First-principles data

1. PbO (lead(II) oxide) (Pnma, no. 62), -3% (100) biaxial strain, out-of-plane dimension fixed: rVV10 lowest optical-branch frequency at the BZ center (negative for an imaginary mode) 12.87 1/cm
2. YFe₂Al₂C (P4/mmm, no. 123): HSE06 theoretical band-gap energy 0.00 eV
3. CsPb₂F₅ (I4/mmm, no. 139): optB86b-vdW mh* (harmonic average over directions) 0.874 mₑ
4. SrCaNCl (R3m, no. 160): PET-MAD-S 1.6 (machine-learned potential) elastic tensor component C44 35.48 GPa, Poisson's ratio (Hill) 0.218, longitudinal sound velocity vl (polycrystalline) 5.512 km s⁻¹, shear sound speed (polycrystalline) 3.311 km s⁻¹, θD from elastic constants 394.9 K
5. SbCrO₃ (R3c, no. 161): r2SCAN V/N 12.4 Å³ per atom
6. In₄N₃Sb (Pmm2, no. 25): PBEsol DOS near EF (about ±0.2 eV) 0.173 states/eV per atom
7. SrIrZn₂ (R3m, no. 160): HSE12s bulk modulus 63 GPa
8. TiAuAg2 (I4/mmm), on the lattice of ScAuAg2: HISS DOS near EF (about ±0.2 eV) 0.337 states/eV per atom, spin polarization ratio near the Fermi energy -3.27 %, maximum local spin moment 1.609 Bohr magnetons
9. HfIrAu₂ (P4/mmm, no. 123): vdW-DF3-opt2 enthalpy of formation -0.41 eV/atom
10. BiSb₃Se₆ (Cm, no. 8): HSE06+D3(BJ) theoretical band-gap energy 0.39 eV
11. NbRu2Cu (P4/mmm): PET-OMat-S (machine-learned potential) bulk modulus 217 GPa
12. LaYV₂O₈ (I-4, no. 82): PBEsol static dielectric constant 17.9
13. Ag₂Zn₃ (R-3m, no. 166): HSE06 enthalpy of formation -0.05 eV/atom
14. Ga3Al2Bi3Sb2 (C2): PBEsol enthalpy of formation 0.01 eV/atom
15. Sr2PtH4 (I4/mmm), +2% biaxial strain in the (001) plane, other dimensions held: r2SCAN E_strain 3.868 meV atom⁻¹, mean in-plane stress (negative in compression) 2.024 GPa
16. ordered Mo₀.₃₇₅W₀.₆₂₅ (C2, no. 5): PBEsol lowest optical-branch frequency at the BZ center (negative for an imaginary mode) 120.6 1/cm, total EPC strength λ 0.315, electronic mean free path at T = 300 K 15.60 nm
17. CdGeTeO₆ (P312, no. 149): HSE06 ρ_calc 6.286 g/cm3, average nearest-neighbor distance 1.947 Å, unit cell dimension a 5.038 Å, c-axis length 4.911 Å, mean distance between the germanium site and the 6 closest atoms 1.895 Å
18. IrAsS (P213), on the lattice of IrSbS: PBEsol lowest optical-branch frequency at the BZ center (negative for an imaginary mode) 108.8 1/cm, relative permittivity εr (electronic contribution, averaged over directions) 17.49, directionally averaged long-wavelength refractive index 4.183, optical anisotropy Δn (ne − no) 0.000
19. GaAl5P3Bi3 (Pmm2): PET-OMAD-S (machine-learned potential) enthalpy of formation -0.16 eV/atom
20. geikielite (MgTiO3) (R-3): PET-OMat-S (machine-learned potential) V/N 10.5 Å³ per atom; vs observed: volume = 10.26 Å³/atom (diffraction)
21. Cr3Si-type Ti₃Pt, under 4.5 GPa pressure: PBEsol V/N 15.1 Å³ per atom; vs observed: Ti3Pt (Pm-3n) at ambient pressure: volume = 15.91 Å³/atom (diffraction)
22. BaCa3O4 (Cmmm): r2SCAN enthalpy of formation -2.99 eV/atom
23. RuRhP (F-43m, no. 216): SOGGA bulk modulus 272 GPa
24. Mg₃Zn₃S₂Se₂Te₂ (P1, no. 1): rMS-RPBEl (remark: doubtful) mh* (harmonic average over directions) 0.666 mₑ